* ScSbSe (space group P4/nmm), +3% uniaxial strain along [001]: DFT (r2SCAN) (remark: without LO-TO splitting) top zone-centre optical mode 247 cm^-1
* ZnCd2Te3 (space group P3m1, no. 156), (0001)-plane biaxial strain: -0.5%: Stillinger-Weber (force field) (remark: without LO-TO splitting) top zone-centre optical mode 264 cm^-1
* stannite Cu2CdGeSe4 (space group I-42m), +1.6% uniaxial strain along [100]: BEEF-vdW strain-induced change in total energy 0.678 meV atom⁻¹, applied uniaxial stress (σ > 0 for tension) 0.590 GPa
* CaScZn4 (space group Pmmm), +1% biaxial strain in the (001) plane: r2SCAN+D3(BJ) mean density of states in a window of roughly ±0.2 eV centred on EF 0.506 states/eV per atom, strain-induced change in total energy 1.586 meV atom⁻¹, average of the two in-plane principal stresses (tension taken as positive) 1.350 GPa
* potassium tellurate (K2TeO4) (space group I4/mmm, no. 139): r2SCAN+D3(BJ) ε(0) 11.7
* BaSrPt2O6 (space group Amm2): DFT (LDA) (remark: doubtful: it includes the strain energy of another functional's geometry) formation energy from the elements -1.94 eV atom⁻¹
* ZnMg2O3 (space group P-3m1, no. 164), lattice fixed to that of Mg2CdO3: hybrid DFT (HSE06) calculated band gap Eg 4.02 eV
* Ca2Zn2SiGa (space group P-6m2): PET-OMAD-S (machine-learned potential) incompressibility 47 GPa
* ZnAg2SiO4 (space group I-42m, no. 121): RPA@r2SCAN formation energy from the elements -1.61 eV atom⁻¹
* SnCu2Sr (space group R-3m, no. 166): DFT (r2SCAN) lattice parameter a 4.462 angstrom, c-axis lattice parameter 15.88 angstrom, mass per unit volume 6.066 g/cc, average nearest-neighbor distance 2.716 angstrom
* CdMgSi2P4 (space group I-4, no. 82): PET-OMat-S (machine-learned potential) incompressibility 73 GPa
* CaCu2GaAl (space group I-4m2): DFT (r2SCAN) ρ(300 K) 10.2 μΩ·cm
* PtPbO4 (space group I41md, no. 109): r2SCAN-L (remark: doubtful) average electron effective mass 0.34 mₑ
* InAuS2 (space group R-3m, no. 166), +2% strain applied along the [0001] axis: DFT (r2SCAN) strain-induced change in total energy 5.904 meV atom⁻¹, applied uniaxial stress (σ > 0 for tension) 4.004 GPa
* LuHOSe (space group P21/m, no. 11): DFT (r2SCAN) volume per atom 15.8 Å³ per atom
* AuAsS2 (space group Pm, no. 6), lattice fixed to that of AuPS2: PBE0 calculated band gap Eg 1.72 eV
* CrMo2NbO6 (space group R3, no. 146): MS1 magnetic moment per atom 0.30 μB/atom
* 1T-platinum disulfide (space group P-3m1, no. 164), (10-10)-plane biaxial strain: +1.5%: SevenNet-l3i5+D3(BJ) (machine-learned potential) volume per atom 18.0 Å³ per atom [lab value: unstrained PtS2 (P-3m1): volume 18.26 Å³/atom (diffraction)]
* Cu4HgO5 (space group I4/m): DFT (r2SCAN) volume per atom 10.5 Å³ per atom
* Ag5Sc (space group P4/mmm, no. 123): DFT (r2SCAN) mean density of states in a window of roughly ±0.2 eV centred on EF 0.401 states/eV per atom
* SnWO4 (space group Pnna, no. 52), (001)-plane biaxial strain: +1%: hybrid DFT (HSE06) lattice parameter a 5.706 angstrom, b-axis length 11.82 angstrom, c-axis lattice parameter 4.996 angstrom, mass per unit volume 7.224 g/cc, average nearest-neighbor distance 1.882 angstrom, shortest bond length from Sn to its first coordination sphere 2.188 angstrom [lab value: SnWO4 (Pnna): a = 5.627, b = 11.649, c = 4.997 Å (diffraction, on the paper's own axes)]
* AuAgBeSiS4 (space group I-4, no. 82): r2SCAN+SOC formation energy from the elements -0.58 eV atom⁻¹
* Pb2SrO2I2 (space group C2/m, no. 12): rVV10 lowest zone-center optical phonon frequency (negative if imaginary) 40.30 cm^-1
* Ru4MoTi3 (space group P4/mmm, no. 123): DFT-PBEsol mean density of states in a window of roughly ±0.2 eV centred on EF 0.559 states/eV per atom
* Al2C (space group P-3m1): PET-OMat-S (machine-learned potential) (remark: without LO-TO splitting) top zone-centre optical mode 1232 cm^-1
* Ag2Pt5Pd (space group Immm, no. 71), -0.8% strain applied along the [001] axis: DFT (r2SCAN) volume per atom 15.5 Å³ per atom
* VMoCu2Al2 (space group P4mm): vdW-DF-cx (remark: doubtful: it includes the strain energy of another functional's geometry) formation energy referenced to the P4/nmm phases of VCuAl and MoCuAl -6.657 meV atom⁻¹
* RbCsHOCl (space group P1, no. 1), (001)-plane biaxial strain: +0.75%: HISS calculated band gap Eg 5.50 eV
* In2AlCo6Sc3 (space group C2/m, no. 12): DFT (r2SCAN) lowest zone-center optical phonon frequency (negative if imaginary) 102.8 cm^-1
* BiYNa2TeSe3 (space group Pm, no. 6): hybrid DFT (HSE06) calculated band gap Eg 2.32 eV
* Pd3Cu (space group I4/mmm, no. 139): r2SCAN+SOC volume per atom 14.2 Å³ per atom
* GaIn5P5As (space group P3m1, no. 156), (11-20)-plane biaxial strain: +1%: DFT-PBEsol strain-induced change in total energy 2.012 meV atom⁻¹, average of the two in-plane principal stresses (tension taken as positive) 1.245 GPa